Simulation summary

When Ga5P2As3 (Imm2) (under uniaxial strain of +2% in the [010] direction, other dimensions fixed) is calculated with HSE06@PBE, the computed direct gap Eg,dir is 1.562 eV. Experimentally, unstrained GaAs0.6P0.4 (alloy, F-43m) has a band gap of 1.91 eV (300 K).
When Sn2Ge5Si (Pm) is calculated with HSE06 (remark: doubtful: the step to a band edge, which was taken from another method's bands, may not hold here), the computed E_gap is 0.0 eV.
When tetragonal perovskite SrRuO3 (I4/mcm) is calculated with PBE, the cell length a is 5.554 Å, the lattice parameter c is 8.031 Å, the mass per unit volume is 6.346 g/cc, the average nearest-neighbor distance ⟨dNN⟩ is 2.113 Å, the shortest Ru–X distance (X in the first shell) is 1.997 Å and the maximum distance from Ru to its first-shell neighbors is 2.008 Å. When SrRuO3 (orthorhombic, Pnma) is measured, the density is 6.484 g/cm³.
When NbRu2Al (Fm-3m) is calculated with PET-MAD-S 1.6 (machine-learned potential), the lowest zone-center optical phonon frequency (negative if imaginary) is 194.9 1/cm.
We ran LDA on InGaTe2 (I222) (under an applied pressure of 1 GPa) and found that its computed E_gap is 0.0 eV.
When Ti4MoN5 (C2/m) (-1% biaxial strain in the (001) plane) is calculated with PBEsol, the computed E_gap is 0.0 eV.
When VF2Cl (P4/mmm) is calculated with PBE, the cell length a is 3.890 Å, the lattice parameter c is 4.776 Å, the mass per unit volume is 2.858 g/cc, the average nearest-neighbor distance ⟨dNN⟩ is 2.056 Å, the shortest Cl–X distance (X in the first shell) is 2.388 Å and the maximum distance from Cl to its first-shell neighbors is 2.388 Å.
When Li4AuCuSb2 (R3m) (+3% biaxial strain in the (0001) plane) is calculated with PET-OMat-S (machine-learned potential), the lowest zone-center optical phonon frequency (negative if imaginary) is 30.19 1/cm.
When Ru4CSi3 (R3) is calculated with MACE-MPA-0 (machine-learned potential), the E_form is -0.2 eV per atom.
We ran WC on NaLiCu2Se2 (P4mm) and found that its volume is 18 Å3/atom.
When Pt3PdGe2Si2 (Pm) (under an applied pressure of 8 GPa) is calculated with r2SCAN, the density of states N(E) averaged over approximately EF ± 0.2 eV is 0.229 states/eV per atom.
We ran PBE on Ti2GaAl (P4/mmm) (+2.25% equibiaxial strain in (001), other strain components zero) (remark: without LO-TO splitting) and found that its ω_max(Γ) is 277 1/cm.
When Fe5Ni (Cmmm) ([100] axis strained uniaxially by -1%) is calculated with PBEsol, the density of states N(E) averaged over approximately EF ± 0.2 eV is 1.035 states/eV per atom, the degree of spin polarisation around EF is 14.32 %, the maximum local spin moment is 2.343 Bohr magnetons, the energy relative to the unstrained structure is 0.405 meV/atom and the uniaxial stress (tension positive) is -1.343 GPa.
We ran PBEsol on Fe (Fm-3m) (remark: doubtful) and found that its single-crystal elastic constant C44 is 264.3 GPa, its Poisson's ratio (Voigt–Reuss–Hill average) is 0.252, its speed of sound (longitudinal, polycrystalline) is 7.797 km s⁻¹, its aggregate shear-wave velocity VS is 4.489 km s⁻¹ and its Debye temperature from elastic constants is 692.2 K. As measured, Fe (Im-3m) has a longitudinal speed of sound of 5950 m/s (293 K) and a transverse speed of sound of 3225 m/s, or 3.225 km/s (polycrystal, soft iron). As measured, Fe (phase not stated) has a Debye temperature of 472 K (from elastic constants, T to 0 K). As measured, Fe (α, bcc, Im-3m) has a Poisson's ratio of 0.28.
When Ni3GeSi (Cmcm) (+4.5% [001]/[100] shear strain) is calculated with LDA, the density of states N(E) averaged over approximately EF ± 0.2 eV is 0.404 states/eV per atom.
When Sr2PbTiO6 (P4/mmm) is calculated with PBE, the E_form is -2.3 eV per atom.
We ran rev-vdW-DF2 on 2H-WSe2 (+0.75% (0001) biaxial strain) and found that its CBM effective mass is 0.50 m_e.
When Ti2HfCN2 (I4/mmm) is calculated with PBEsol, the single-crystal elastic constant C33 is 644.1 GPa, the single-crystal elastic constant C44 is 178.0 GPa, the intraband plasma frequency ωp (isotropic average) is 6.239 eV, the unscreened plasma energy in the basal plane is 6.083 eV, the c-axis Drude plasma frequency is 6.540 eV and the (ρλ)_avg over directions is 8.435 10⁻¹⁶ Ω m².
We ran PBE on TiSiO4 (F-43m) and found that its computed direct gap Eg,dir is 4.386 eV.
We ran PBE on HfZrO4 (Pc) ([001] axis strained uniaxially by -0.5%) and found that its volume is 11 Å3/atom.
We ran EAM (force field) on MoSi2-type Au2Al (I4/mmm) (-3% uniaxial strain along [001]) and found that its energy relative to the unstrained structure is 2.492 meV/atom and its uniaxial stress (tension positive) is -1.780 GPa.
When Y2GaAlO6 (P-6m2) is calculated with PBEsol, the Debye temperature from elastic constants is 573.8 K.
We ran LDA on delta2-MoN (+1.5% (0001) biaxial strain) and found that its density of states N(E) averaged over approximately EF ± 0.2 eV is 0.457 states/eV per atom and its average vF is 6.974 10⁵ m/s.
When AuScZn2 (Fm-3m) is calculated with PBE, the mass per unit volume is 9.369 g/cc, the average nearest-neighbor distance ⟨dNN⟩ is 2.779 Å, the cell length a is 6.417 Å and the average of the 8 shortest interatomic distances from the Sc site is 2.779 Å.
We ran CHGNet 0.3.0 (machine-learned potential) on MgCrO3 (Pm-3m) (remark: without LO-TO splitting) and found that its ω_max(Γ) is 539 1/cm.
We ran r2SCAN on TiHf2NbC4 (C2/m) (+0.8% (100) biaxial strain) and found that its volume is 12 Å3/atom.
We ran HSE06@PBE on Ga3PO7 (R3m) (+1% (0001) biaxial strain) and found that its computed direct gap Eg,dir is 4.739 eV.
When ThCu2Si2 (I4/mmm) is calculated with PBEsol (remark: without LO-TO splitting), the ω_max(Γ) is 417 1/cm.
We ran SevenNet-0 (machine-learned potential) on HfSn2SiO8 (Pmmm) (+2% biaxial strain in the (001) plane, other dimensions held) and found that its energy relative to the unstrained structure is 15.86 meV/atom and its average of the two in-plane principal stresses (tension taken as positive) is 10.52 GPa.
When TaPO (P21/c) is calculated with PBEsol (remark: doubtful: it relaxed to a cell whose proportions differ from the given one's by over 8%), the E_form is -1.5 eV per atom.
We ran PBE on Sr2HfTiO6 (Amm2) (remark: doubtful: the k-points may have missed a band edge, or a crossing of bands) and found that its CBM effective mass is 2.27 m_e.
When Ag5Cl3Br2 (Immm) is calculated with PBEsol, the CBM effective mass is 0.22 m_e.